First-principles data

Crystal; Symmetry; System; Functional; Remark; Result; experiment
Y3C2Cl; P-3m1; -; HSE06 hybrid DFT; -; "calculated minimum direct band gap 0.93 eV; mass per unit volume 4.80 g/cc"; -
MgTi₂N₃; P3̄m1; -; r2SCAN meta-GGA; -; ΔEf -1.71 eV/atom; -
KTaSb2O6; P-3m1; -; r2SCAN meta-GGA; -; calculated minimum direct band gap 3.44 eV; -
Hf₃Au₄Sn₄; I4̄2m; (112) slab; r2SCAN meta-GGA; may be polar; γ_surf 1.38 J/m²; -
Fe₅NbO₁₀; P1̄; -; derived from displacements and Berry phases for the dielectric response (r2SCAN+U); -; mean polar phonon frequency 173 cm^-1; -
K₂PdP₂; Cmcm; (100) slab; r2SCAN+rVV10; -; γ_surf 0.56 J/m²; -
MnCoP₈; C2/c; -; r2SCAN meta-GGA; -; mean atomic volume 14.7 Å³/atom; -
HgBe₄I₁₀; I4̄; -; a fit to the RPA's screening (on r2SCAN's bands); -; inverse screening length 1.02 Å⁻¹; -
ZnSiS3; P42/mnm; (203) surface; r2SCAN meta-GGA; perhaps lowered by a distortion; γ_surf 0.42 J/m²; -
Ba₂OI₂; Ibam; -; r2SCAN+rVV10 with the gap of HSE06, with independent particles; -; "k_film(193 nm) 0.66; thin-film refractive index (n) at λ = 193 nm 2.74"; -
TiSn₄S₆; Cc; (110) slab; r2SCAN+rVV10; -; γ_surf 0.31 J/m²; -
PbTi₃O₇; R3̄m; -; HSE06 hybrid DFT; -; magnetic moment per atom 0.00 Bohr magnetons per atom; -
K6O; P63/m; (10-10) surface; r2SCAN meta-GGA; perhaps lowered by a distortion; γ_surf 0.13 J/m²; -
InSiPS; Pmn2₁; -; HSE06 hybrid DFT; -; "HSE06 conduction-band complexity factor 2.6; HSE06 conduction-band effective mass in the light-mass direction 0.21 m_0; HSE06 electron effective mass along the heaviest direction 0.77 m_0; minimum vertical separation between the two lowest conduction bands near the CBM (HSE06) 0.38 eV; assured electron Fermi-surface complexity factor Nv*K* at the HSE06 level 1.6; assured DOS mass md* for electrons from HSE06 0.54 m_0"; -
Heusler Fe₂TiSn; Fm3̄m; -; r2SCAN+rVV10; -; mean atomic volume 14.2 Å³/atom; volume 14.01 Å³/atom (diffraction)
Ga2GeO5; C2/m; -; HSEsol; -; calculated bandgap 4.76 eV; -